DFT results

HfZrSiO6 (No. 156) / GGA-PBEsol / volume per atom: 10 Å3/atom
zirconium nitride (No. 194), -1% biaxial strain in the (11-20) plane / DFT-LDA (remark: without LO-TO splitting) / highest-frequency Γ mode without LO–TO splitting: 681 cm⁻¹
LaCrGe3 (No. 194), -3% uniaxial strain along [11-20] / GGA-PBE / cell parameter a: 6.203 angstrom / c-axis lattice parameter: 5.795 angstrom / crystal density: 7.171 g/cm^3 / nearest-neighbor distance averaged over all atoms: 2.606 angstrom / shortest Cr nearest-neighbour distance: 2.491 angstrom / largest Cr–ligand distance in the first coordination shell: 2.525 angstrom [observed: unstrained LaCrGe3 (P63/mmc): a = 6.2, c = 5.766 Å (295 K, diffraction)]
ordered ScTa0.5Nb0.5O4 (No. 3), +2.4% uniaxial strain along [100] / HSE / calculated band gap: 5.2 eV
LiLaCdP2 (No. 47) / AM05 / volume per atom: 19 Å3/atom
RuNiCuAl2 (No. 107) / GGA-PBE / enthalpy of formation: -0.3 eV atom⁻¹
manganese phosphorus trisulfide, atomically thin sheet, on the lattice of MnPSe3 / GGA-PBE / largest local magnetic moment (spin contribution): 4.316 μ_B
ordered Hf0.5Ti0.5O2 (No. 14), -2% uniaxial strain along [100] / GGA-PBEsol / largest O–ligand distance in the first coordination shell: 2.087 angstrom / strain averaged over the two transverse directions: 0.664 %
Sn2Pd (I4/mmm), on the lattice of Bi2Pd / GGA-PBEsol / DOS within ~0.2 eV of EF: 0.505 states/eV per atom / mean Fermi speed: 7.683 10⁵ m/s
Zn6B2C3O3 (No. 25), at 6 GPa / PET-OMat-S (machine-learned potential) / volume per atom: 11 Å3/atom
InAlAs2 (P-4m2), on the lattice of InAlP2 / PET-OMat-S (machine-learned potential) / elastic constant C44: 35.42 GPa / Poisson's ratio (Voigt–Reuss–Hill average): 0.375 / longitudinal acoustic velocity (polycrystalline average): 5.028 km s⁻¹ / S-wave velocity of the polycrystalline material: 2.249 km s⁻¹ / Debye temperature ΘD from the average sound velocity: 264.1 K
ordered CuIn0.5Al0.5S2 (No. 164) / GGA-PBEsol / softest optical mode frequency at q = 0 (negative if unstable): 17.63 cm⁻¹